Calculated properties

CuAlSnSe4 (I-4) | PET-OMAD-S (machine-learned potential) | lowest optical phonon at the zone centre (negative if imaginary) 63.65 cm⁻¹
Li4RaSb2 (R-3m), +0.5% biaxial strain in the (0001) plane | DFT-HSE06 | lowest optical phonon at the zone centre (negative if imaginary) 59.49 cm⁻¹
HfSeH2 (R-3m), -3% biaxial strain in the (0001) plane, other dimensions held | HSE06+D3 | lowest optical phonon at the zone centre (negative if imaginary) 50.44 cm⁻¹
orthorhombic MgZn₂Se₃ (#44) | PET-OMAD-S (machine-learned potential) | lowest optical phonon at the zone centre (negative if imaginary) 64.98 cm⁻¹ | mean lattice thermal conductivity at 300 K 11.68 W/(m K) | mean lattice thermal conductivity at 300 K with a single isotope of each element 12.09 W/(m K); vs experiment: MgZn2Se3 (alloy, P63mc): thermal conductivity = 2.287 W/(m K) (295 K, photopyroelectric calorimetry)
SrGe3Si (I4mm) | PET-MAD-S 1.6 (machine-learned potential) | lowest optical phonon at the zone centre (negative if imaginary) 75.72 cm⁻¹
rhombohedral CaCuF₆ (#148), +1.6% biaxial strain in the (0001) plane | SevenNet-l3i5 (machine-learned potential) | lowest optical phonon at the zone centre (negative if imaginary) 90.73 cm⁻¹
Zr4Si2CN (P-3m1), -1.5% biaxial strain in the (0001) plane | DFT-r2SCAN | lowest optical phonon at the zone centre (negative if imaginary) 86.29 cm⁻¹
rhombohedral YNaOS (#166) | SevenNet-l3i5 (machine-learned potential) | lowest optical phonon at the zone centre (negative if imaginary) 102.2 cm⁻¹
orthorhombic V₂B₃ (#63), +2% uniaxial strain along [100] | DFT-r2SCAN | lowest optical phonon at the zone centre (negative if imaginary) 184.7 cm⁻¹
In2GaPSb2 (P3m1), on the lattice of In2GaAsSb2 | MACE-MPA-0 (machine-learned potential) | lowest optical phonon at the zone centre (negative if imaginary) 24.80 cm⁻¹
Cd4SSe2Te (R3m) | SevenNet-l3i5 (machine-learned potential) | lowest optical phonon at the zone centre (negative if imaginary) 20.28 cm⁻¹
rhombohedral nickel selenide (#166) | BEEF-vdW | lowest optical phonon at the zone centre (negative if imaginary) 98.31 cm⁻¹